Computed values

Crystal & Symmetry & System & Method & Remark & Result & measured \\
\hline
Ru2GeSi & P4/mmm & - & r²SCAN & doubtful & Fermi-surface average of v_F 8.200 10⁵ m/s & - \\
Ca₂FeCoO₅ & Cc & - & PBE+U & - & average volume per atom 12.6 Å³ per atom & Ca2FeCoO5 (Pbcm): volume = 12.24 Å³/atom (293 K, diffraction) \\
Zn₅S₄Se & Imm2 & - & r²SCAN & - & theoretical density 4.403 g/cm^3; mean nearest-neighbour distance 2.342 angstrom; lattice constant a 3.851 angstrom; b 19.25 angstrom; lattice parameter c 5.435 angstrom; average of the 4 shortest interatomic distances from the Zn site 2.357 angstrom & - \\
SnSi₄C₅ & R3m & - & GGA-PBE & - & theoretical density 4.163 g/cm^3; mean nearest-neighbour distance 1.908 angstrom; lattice constant a 3.196 angstrom; lattice parameter c 39.38 angstrom; average of the 4 shortest interatomic distances from the Sn site 2.103 angstrom & - \\
Sr₄ScNbSe₈ & C2/m & at 4 gigapascals & GGA-PBE & - & average volume per atom 27.1 Å³ per atom & - \\
ScBP2 & Cm & - & LDA & doubtful: it includes the strain energy of another functional's geometry & E_f -0.61 eV/atom & - \\
TiSiO₄ & I4₁md & - & SevenNet-l3i5 (machine-learned potential) & - & bulk modulus B_0 232 GPa & - \\
V6BC3 & Amm2 & on the lattice of Nb6BC3 & r²SCAN & - & electronic density of states near the Fermi level (within about 0.2 eV) 0.530 states/eV per atom & - \\
Sb₂S₃ & C2/m & - & rev-vdW-DF2 & - & electron effective mass 0.24 m0 & - \\
B₃Al₂Sb₅ & I4̄m2 & +0.5% biaxial strain parallel to (001) & CHGNet 0.3.0 (machine-learned potential) & doubtful: it relaxed to a cell whose proportions differ from the given one's by over 8% & total energy per atom referenced to zero strain 0.144 meV atom⁻¹; mean in-plane normal stress in the tension-positive convention 0.228 GPa & - \\
Mo₂VN₃ & P3̄m1 & at 1.5 gigapascals & GGA-PBEsol & - & lattice constant a 2.811 angstrom; lattice parameter c 8.178 angstrom; theoretical density 8.450 g/cm^3; mean nearest-neighbour distance 2.100 angstrom & - \\
RhCo₂Ni & Pmm2 & under uniaxial strain of -2.4% in the [010] direction & GGA-PBEsol & - & electronic density of states near the Fermi level (within about 0.2 eV) 1.027 states/eV per atom; spin polarization around the Fermi energy -34.98 %; maximum spin magnetic moment on a single atom 1.859 μ_B & - \\
SiGe & R3 & - & GFN1-xTB (tight binding) & - & bulk modulus B_0 77 GPa & - \\
TiRuO₄ & Cmmm & +1.5% biaxial strain parallel to (100) & GGA-PBE & - & average volume per atom 11.1 Å³ per atom & - \\
NaLaHf₂O₆ & I4̄2m & - & rev-vdW-DF2 & doubtful: it includes the strain energy of another functional's geometry & E_f -3.48 eV/atom & - \\
L10 AuAg & - & under uniaxial strain of +3% in the [100] direction & PBE+D3(BJ) & - & average volume per atom 17.0 Å³ per atom & - \\